First-principles data

We ran PET-OMat-S (machine-learned potential) on MoHfN2 (P-6m2) and found that its C44 is 164.3 GPa, its ν_VRH is 0.274, its polycrystalline P-wave velocity is 6.426 km/s, its transverse sound velocity v_t of the polycrystalline aggregate is 3.584 km/s and its Debye temperature derived from elastic moduli is 532.7 K. We ran PET-OMat-S (machine-learned potential) on AlGa2YN4 (P-42m) and found that its C44 is 72.79 GPa. We ran PET-OMAD-S (machine-learned potential) on SiSn (P-3m1) and found that its C44 is 22.16 GPa. When Ni7Si4 (P-6m2) is calculated with MACE-MPA-0 (machine-learned potential), the C44 is 50.85 GPa, the ν_VRH is 0.348, the polycrystalline P-wave velocity is 6.183 km/s, the transverse sound velocity v_t of the polycrystalline aggregate is 2.983 km/s and the Debye temperature derived from elastic moduli is 441.2 K. We ran EAM (force field) on Pd3Co3Fe2 (P-4m2) and found that its C44 is 85.08 GPa and its ν_VRH is 0.362. We ran PET-MAD-S 1.6 (machine-learned potential) on Mg4S3Te (P3m1) and found that its C44 is 17.61 GPa, its ν_VRH is 0.336, its polycrystalline P-wave velocity is 5.326 km/s, its transverse sound velocity v_t of the polycrystalline aggregate is 2.647 km/s and its Debye temperature derived from elastic moduli is 302.0 K. When VZrN2 (R-3m) is calculated with MACE-MPA-0 (machine-learned potential), the C44 is 107.7 GPa, the ν_VRH is 0.307, the polycrystalline P-wave velocity is 7.225 km/s, the transverse sound velocity v_t of the polycrystalline aggregate is 3.813 km/s and the Debye temperature derived from elastic moduli is 581.6 K. When YInO3 (yttrium indium oxide) (R32) is calculated with MACE-MPA-0+D3(BJ) (machine-learned potential), the C44 is 57.69 GPa, the ν_VRH is 0.334, the polycrystalline P-wave velocity is 6.111 km/s, the transverse sound velocity v_t of the polycrystalline aggregate is 3.049 km/s and the Debye temperature derived from elastic moduli is 423.0 K. When Fe3Si (triiron silicide) (Pm-3m) is calculated with DFT-PBEsol (remark: doubtful), the C44 is 132.1 GPa and the ν_VRH is 0.357. When NiCoFe2 (P4/mmm) is calculated with MEAM (force field), the C44 is 127.7 GPa. We ran DFT-PBE on Al2NP (R3m) and found that its C44 is 52.98 GPa. When CuAu-ordered Ga2PAs (P-4m2) is calculated with GFN1-xTB (tight binding), the C44 is 41.55 GPa, the ν_VRH is 0.273, the H_V (empirical estimate) is 5.070 GPa, the polycrystalline P-wave velocity is 4.946 km/s, the transverse sound velocity v_t of the polycrystalline aggregate is 2.764 km/s and the Debye temperature derived from elastic moduli is 321.3 K. We ran PET-MAD-S 1.6 (machine-learned potential) on ZrSiC2 (P3m1) (remark: doubtful: the cell is unstable against strain in DFT) and found that its C44 is 52.32 GPa, its ν_VRH is 0.286, its polycrystalline P-wave velocity is 7.853 km/s, its transverse sound velocity v_t of the polycrystalline aggregate is 4.298 km/s and its Debye temperature derived from elastic moduli is 601.1 K. We ran DFT-PBEsol on t-tellurium (remark: doubtful) and found that its C44 is 45.60 GPa, its ν_VRH is 0.235, its polycrystalline P-wave velocity is 3.205 km/s, its transverse sound velocity v_t of the polycrystalline aggregate is 1.885 km/s and its Debye temperature derived from elastic moduli is 195.9 K. In experiments on Te (P3121), the C44 is 30.94 GPa (trigonal, single crystal, 298 K), the Poisson's ratio is 0.33 (hexagonal), the longitudinal speed of sound is 2610 m/s, or 2.61 km/s, the transverse speed of sound is 1.41 km/s (polycrystal, 98% dense, ultrasonic pulse-echo) and the Debye temperature is 153 K (low-temperature value). We ran SevenNet-l3i5+D3(BJ) (machine-learned potential) on Sb2Te3 (antimony telluride) (R-3m) and found that its C44 is 26.04 GPa, its ν_VRH is 0.313, its polycrystalline P-wave velocity is 3.062 km/s, its transverse sound velocity v_t of the polycrystalline aggregate is 1.597 km/s and its Debye temperature derived from elastic moduli is 168.6 K. In the lab, it shows a longitudinal speed of sound of 2.95 km/s (polycrystal, 300 K, resonant ultrasound), a transverse speed of sound of 1.75 km/s (polycrystal, 300 K, resonant ultrasound) and a Debye temperature of 160 K. When lithium niobate-type magnesium titanate is calculated with rigid-ion Morse (force field), the C44 is 97.93 GPa, the ν_VRH is 0.274, the polycrystalline P-wave velocity is 9.265 km/s, the transverse sound velocity v_t of the polycrystalline aggregate is 5.170 km/s and the Debye temperature derived from elastic moduli is 788.0 K. Experimentally, MgTiO3 (R-3) has a Debye temperature of 687 K (from elastic constants, from the density and sound velocities measured by Liebermann). Experimentally, MgTiO3 (ilmenite structure, R-3) has a longitudinal speed of sound of 8.38 km/s (polycrystal) and a transverse speed of sound of 4.49 km/s (polycrystal).